First-principles data

According to HSE06, ordered Mg₀.₁₂₅Cd₀.₈₇₅O in #156 has a magnetic moment of 0.00 μ_B/atom.

At the r2SCAN+rVV10 level, Bi1 O3 Sr1 in #14 shows a volume per atom of 15.3 Å^3/atom. In experiments on it, the volume is 15.38 Å³/atom (diffraction).

According to r2SCAN, Dy2 Ge2 Ru1 in #12 (remark: 4f moments left out) has a magnetic moment of 0.00 μ_B/atom.

According to r2SCAN+rVV10, Be1 Pr2 Sb4 in #115 (remark: 4f moments left out) has a magnetic moment of 0.00 μ_B/atom.

According to r2SCAN+rVV10, the (010) surface of K3BP2 in C2/c has a surface formation energy of 0.33 J/m^2.

At the a hybrid's calculation of manganese's light (HSE06 ΔSCF on r2SCAN+U's structure, scaled to measurement) level, Ge1 N4 Si1 Zn2 in #4 shows a Mn²⁺ emission energy of 2.07 eV.

At the r2SCAN+U level, Fe4 O16 Rh3 V1 Zn4 in #12 shows a compression modulus of 191 GPa.

At the a learned potential, on slabs that it relaxed and DFT didn't level, RbCdCl₃ (rubidium cadmium chloride) in #62 shows a weighted surface energy ⟨γ⟩ from the Wulff construction (slabs optimised with an ML potential, not with DFT) of 0.26 J/m^2, an area fraction of the dominant facet family in the Wulff shape (MLIP-relaxed slabs, no DFT relaxation) of 24 %, an equilibrium crystal shape (ECS) flatness (slabs relaxed by ML potential, not DFT) of 1.03, an elongation of the Wulff construction from slabs optimized with a machine learning interatomic potential but not with DFT of 1.281 and a sphericity of the equilibrium crystal shape from slabs relaxed with a machine-learning potential rather than DFT of 0.92.

According to r2SCAN, Hg1 Mn2 Ti3 in #123 has a max. atomic moment of 2.89 Bohr magnetons, a saturation magnetic polarisation J_s of 0.00 T, an absolute value of the spin polarization at E_F of 0.00 % and an E(lowest non-FM order) − E(FM) of -43 meV per magnetic atom.

At the r2SCAN level, Cs3 F7 Sr2 in #139 shows an E_form of -3.53 eV atom⁻¹.

At the r2SCAN level, As4 Ni3 Th3 in #220 (remark: +5.25 eV on another face) shows an E_ads(C) − E_ads(O) (r2SCAN) of 4.80 eV.

At the r2SCAN+DMFT at 600 K with a fixed double counting, paramagnetic level, MnCo5Al2 in I4/mmm (double counting: fixed, kelvin: 600) shows a paramagnetic DMFT band gap of 0.0 eV, a largest persistent on-site moment along one axis in the paramagnetic DMFT solution of 3.16 Bohr magnetons and a largest instantaneous local magnetic moment along one axis from DMFT of 3.42 Bohr magnetons.